## GeO2 (Ibam), at 6 gigapascals
PET-MAD-S 1.6+D3(BJ) (machine-learned potential) results
lowest optical-branch frequency at the BZ center (negative for an imaginary mode): 141.9 1/cm

## wolframite TaInO4, uniaxially strained by +1% along [010], zero transverse strain
r²SCAN+SOC results
E_strained − E_unstrained: 0.987 meV per atom
uniaxial tensile stress (negative in compression): 2.597 GPa

## ordered Sn0.5Ge2.5N4 (F-43m)
HISS results
calculated smallest direct gap: 3.987 eV

## WSSe (R3m), at 6 gigapascals
r²SCAN+D3(BJ) results
calculated smallest direct gap: 2.015 eV
lab value: WSSe (alloy, P63/mmc): optical gap = 1.77 eV (1 layer, micro-photoluminescence peak)

## Ru2VTiSi4 (P4/mmm)
PET-OMat-S (machine-learned potential) results
bulk modulus B: 181 GPa

## rhombohedral graphite (C)
r²SCAN+rVV10 results
volume: 8.7 Å3/atom
lab value: volume = 8.74 Å³/atom (diffraction)

## Zn4PbSSe4 (R3m)
r2SCAN results
ΔH_f: -0.75 eV per atom

## NiGe3Se2Te2 (Cm)
PBEsol results
density of electronic states g(E) within roughly 0.2 eV on either side of the Fermi level: 0.514 states/eV per atom

## BiInVF6 (P3)
PBEsol results
remark: doubtful: the gap is so narrow that the bands may be inverted
average electron effective mass: 0.96 m_e

## ZnCoSr2O2Se2 (P3m1), under uniaxial strain of -0.5% in the [11-20] direction
PBEsol results
remark: not the ground state; doubtful: the k-mesh, or the interpolation on it, may be too coarse
largest atomic spin magnetic moment: 2.108 μ_B

## InAgAu2 (P4/mmm)
r2SCAN results
ρ_calc: 13.60 g/cm³
average nearest-neighbor distance: 2.860 Å
lattice constant a: 3.616 Å
unit cell dimension c: 5.758 Å
average In-site bond length (12 nearest neighbors): 3.045 Å

## GaPt2Hf (P6_3/mmc), +1.5% (11-20) biaxial strain, out-of-plane dimension fixed
LDA results
density of electronic states g(E) within roughly 0.2 eV on either side of the Fermi level: 0.447 states/eV per atom

## SnPtLa (P-6m2), -2.4% isotropic strain within the (11-20) plane
PBEsol results
remark: doubtful
E_strained − E_unstrained: 8.806 meV per atom

## CdCaSrBa2 (P4/mmm)
r²SCAN-L results
remark: doubtful: it includes the strain energy of another functional's geometry
ΔH_f: -0.01 eV per atom

## Mo6B2Ge (P312)
MS-PBEl results
density of electronic states g(E) within roughly 0.4 eV on either side of the Fermi level: 0.571 states/eV per atom
formation energy referenced to the P-31m phases of Mo2Ge and Mo2B: 170.2 meV per atom

## ZnMg5O6 (Amm2)
PBEsol results
volume: 11.1 Å3/atom

## ordered Ga0.2Al0.8N (Immm), under uniaxial strain of -1.5% in the [010] direction
PET-OMat-S (machine-learned potential) results
E_strained − E_unstrained: 1.720 meV per atom
uniaxial tensile stress (negative in compression): -4.422 GPa

## B20 RuSi, -3% (111) biaxial strain, out-of-plane dimension fixed
GAM results
E_strained − E_unstrained: 54.36 meV per atom
mean in-plane stress (negative in compression): -23.98 GPa

## CS2 (Cmce)
HSE06+D3 results
maximum distance from C to its first-shell neighbors: 1.542 Å

## BaKAs (P6_3/mmc)
PET-OMat-S (machine-learned potential) results
remark: without LO-TO splitting
highest-frequency Γ mode without LO–TO splitting: 143 1/cm

## Cd2Zn3S2Te3 (R3m), +1.6% biaxial strain in the (0001) plane
r2SCAN results
volume: 27.9 Å3/atom

## Ga3Al2InN6 (P1)
LDA results
volume: 11.4 Å3/atom

## monteponite (CdO)
rev-vdW-DF2 results
density of electronic states g(E) within roughly 0.2 eV on either side of the Fermi level: 0.247 states/eV per atom
average electron speed at the Fermi level: 2.238 10⁵ m/s

## RhIrCa2N2 (Pmmm), cell parameters taken from Sr2IrRhN2
HSE06 results
density of electronic states g(E) within roughly 0.2 eV on either side of the Fermi level: 0.258 states/eV per atom

## TiW3Si8 (P4/mmm)
optB88-vdW results
calculated band-gap energy: 0.00 eV

## Hf2ZrTiS4Se4 (C2/m)
r²SCAN+D3(BJ) results
volume: 23.1 Å3/atom

## CoTiSi (P-62m), under uniaxial strain of +1.2% in the [11-20] direction
r2SCAN results
volume: 12.8 Å3/atom

## Ga2SSe2 (Imm2)
r²SCAN+D3(BJ) results
remark: doubtful: it includes the strain energy of another functional's geometry
ΔH_f: -0.75 eV per atom

## Ag2GaBTe2Se2 (C2)
PBEsol results
maximum phonon frequency at Γ (simulation cell): 525.0 1/cm
formation energy referenced to the I-4 phases of Ag2GaBSe4 and Ag2GaBTe4: 12.03 meV per atom

## PtAgCsF6 (P312)
DD-PBE0 results
calculated band-gap energy: 7.18 eV

## Li6BiSb (P4/mmm), 1 + 1 superlattice
PET-MAD-S 1.6 (machine-learned potential) results
volume: 18.1 Å3/atom

## Zn3PtSc3Si2 (P-62m)
BEEF-vdW results
volume: 17.2 Å3/atom